Experiment gives CeKS4Si (P21/m) an optical gap of 2.68 eV (powder, diffuse reflectance). With HISS, we obtain for CeKS4Si in P21/m (remark: doubtful) a calculated width of the largest electronic gap close to EF of 3.930 eV.

Calculations on Bi_Cu (4-fold site) in Cu2O5S in C2/m (25% Bi) with HSE06 (remark: doubtful) yield a calculated width of the largest electronic gap close to EF of 1.668 eV.

As measured, Al2O3 (phase not stated) has an electron affinity of 1.35 eV. With BLYP, we obtain for aluminium oxide (001) in P21/c (5.0 Å film) an E_vac − E_CBM of 2.7 eV.

With r2SCAN, we obtain for Br2Cl4Cs2Sn (100) in I4/mmm (15.0 Å film) a surface energy per unit area of 0.1 J/m².

Calculations on a neutral Se vacancy (6-fold site) in La6YSe8 in I4/mmm (30-atom cell) with r2SCAN yield a density of electronic states g(E) within roughly 0.4 eV on either side of the Fermi level of 0.477 states/eV per atom.

With PBEsol, we obtain for Na substituting for Zr (site 1 of 2) in HfZr4Co5 in P4/mmm (1 in 16) (remark: doubtful) a net μ_spin per cell of 11.38 μB and a maximum local spin moment of 0.793 μB.

Calculations on InNbPt6 in P4/mmm with r2SCAN yield a lattice constant a of 3.995 angstrom and a cell length c of 7.987 angstrom.

Calculations on a neutral Sn vacancy in CdAl2SnO6 in R3 (40-atom cell) with HSE06 yield a calculated width of the largest electronic gap close to EF of 2.047 eV, a calculated occupied-unoccupied gap of 0.538 eV, a net μ_spin per cell of 4 μB and a maximum local spin moment of 0.660 μB.

With PBEsol+D3, we obtain for I_S in H2LiNaS2 in C2 (1 in 8) (remark: doubtful: it includes the strain energy of another functional's geometry) a substitutional energy of 1.5 eV.

With optPBE-vdW, we obtain for Pd_i^{0} in IrNi4Pd3Si8 in Cm (32-atom cell) a density of electronic states g(E) within roughly 0.4 eV on either side of the Fermi level of 0.291 states/eV per atom.

With r²SCAN-L, we obtain for CoNi2W (100) in I4/mmm (5.2 Å film) a net magnetic moment μ of 0.2 μ_B/atom.

With LDA, we obtain for Ir2MnNi6 (100) in P-1 (8.6 Å film) (remark: not the ground state; doubtful: it includes the strain energy of another functional's geometry) a surface energy per unit area of 3.5 J/m².